DFT results

With HSE06, we obtain for Cd₂Si₃Se₆S₂ (P2) a calculated smallest direct gap of 3.12 eV. With HSE06, we obtain for AlYSi₂O₄N₂ (C2/c) a calculated electronic band gap of 5.6 eV. With r²SCAN, we obtain for Ti₃Sc₂YB₁₂ (P6mm) an atomic volume of 10 Å3/atom. With Boltzmann equation in r2SCAN, we obtain for Pd3Pt5Se8 (Pmmm) (remark: without scattering by electrons) a lattice thermal conductivity anisotropy ratio κ_max/κ_min at 300 K (BTE, r2SCAN) of 1.99, a r2SCAN BTE phonon thermal conductivity κph in the direction of poorest heat conduction at 300 K of 12.08 W m-1 K-1, a r2SCAN BTE lattice thermal conductivity at 300 K, averaged over x, y and z of 19.63 W m-1 K-1 and a r²SCAN κl,avg at T = 300 K and grain size d = 50 nm of 7.6 W m-1 K-1. With r2SCANh, we obtain for CdK₂GeSe₂S₂ (Fmm2) an atomic volume of 26 Å3/atom. With r²SCAN, we obtain for ZnGdPO (R3̄m) a largest local moment of 6.72 Bohr magnetons. With HSE06, we obtain for AlCdSbSe (Pmn2₁) a calculated electronic band gap of 1.5 eV. With r2SCAN+U, we obtain for CsNb₂W₆O₂₆N (R3) an atomic volume of 15 Å3/atom. With HSE06, we obtain for ordered Ge₀.₅Si₀.₅S₂ (P4̄m2) a calculated electronic band gap of 2.5 eV. With r²SCAN, we obtain for TaTi₃Sr₄O₁₂ (Im3̄m) a calculated electronic band gap of 0.0 eV. Calculations on GaCuSi₂As₄ (I4̄) (temperature: 300) with r²SCAN yield a largest eigenvalue of κ_lat (r2SCAN, phonon BTE, T = 300 K) of 28.03 W m-1 K-1, a directionally averaged lattice thermal conductivity κl at 300 K for a monoisotopic composition (Peierls–Boltzmann equation, r2SCAN) of 27.80 W m-1 K-1, a fractional four-phonon contribution to the inverse lifetime of heat-carrying phonons at 300 K from Boltzmann transport theory at the r2SCAN level of 9.9 %, a r2SCAN BTE mean free path Λ50 at 50% thermal conductivity accumulation at 300 K of 323.4 nm, a κph,a (300 K, r2SCAN BTE) of 28.03 W m-1 K-1 and a lattice thermal cond. κ_latt ∥ b (T = 300 K, r2SCAN, Boltzmann eq.) of 28.03 W m-1 K-1. With r²SCAN, we obtain for the Re₆Sr₄O₁₉(101̄0) surface (P3̄m1) a surface energy σ of 0.9 J/m². With r²SCAN, we obtain for delta-Ga₂O₃ an atomic volume of 10 Å3/atom. When Ga2O3 (C2/m) is measured, the volume is 10.44 Å³/atom (273 K, diffraction). With r2SCAN+D3, we obtain for Te₂Se (C2) a shear modulus of 14 GPa and a modulus of elasticity of 35 GPa. With r²SCAN, we obtain for the Pt₃NiLi₂(0001) surface (P6̄2m) a surface energy σ of 1.4 J/m². With r2SCAN+rVV10, we obtain for Ag3Cd3GaTe6 (R3) a crystallographic density Dx of 6.33 g/cm³ and a cohesive energy of 2.71 eV atom⁻¹. Calculations on Cd₂CN₂S (P4̄m2) with HSE06 yield an atomic volume of 20 Å3/atom. With strained cells' stresses (r2SCAN), we obtain for Ba2SiSb4 (I-42d) (temperature: 300, bands: hse06, carriers: electrons, doping: 19) a P-wave modulus M as provided to AMSET of 56 GPa. With r²SCAN, we obtain for ordered NiGa₀.₅Al₀.₅ (Fm3̄m) (spin-orbit: if heavy) a r2SCAN square-wire resistivity ρ (w = 8 nm, T = 300 K, any SOC correction included) of 18.3 uOhm cm. With HSE06, we obtain for SnPdS (Pca2₁) a calculated smallest direct gap of 0.51 eV. Calculations on ordered CsSn₀.₅Ge₀.₅ (I4̄c2) with r²SCAN yield a crystallographic density Dx of 4.38 g/cm³, an energy above the convex hull of competing phases of 17 meV per atom and a cohesive energy of 2.48 eV atom⁻¹. Calculations on LuTe₃ (Cmcm) (spin-orbit: if heavy) with the Boltzmann equation for a metal (on r2SCAN's electron-phonon coupling, with PBEsol's spin-orbit correction) yield a resistivity due to phonon scattering at 300 K, calculated with the r2SCAN functional and any correction for spin-orbit interaction of 28.09 uOhm cm, an electrical resistivity due to phonon scattering at 300 K along the least resistive direction of 17.67 uOhm cm, a resistivity anisotropy ρ_max/ρ_min of 361.61, an electron mean free path λ at 300 K (r2SCAN, with any SOC correction) of 7.5 nm, a τ_Drude (300 K, r2SCAN, SOC-corrected where applicable) of 5.1 fs and a r2SCAN square-wire resistivity ρ (w = 8 nm, T = 300 K, any SOC correction included) of 33.3 uOhm cm. With r²SCAN, we obtain for YSi₃O (P3̄m1) a crystallographic density Dx of 3.42 g/cm³, an energy above the convex hull of competing phases of 12 meV per atom and a cohesive energy of 5.60 eV atom⁻¹. Calculations on WLu₆O₁₂ (R3̄) with r²SCAN yield a largest eigenvalue of κ_lat (r2SCAN, phonon BTE, T = 300 K) of 4.86 W m-1 K-1.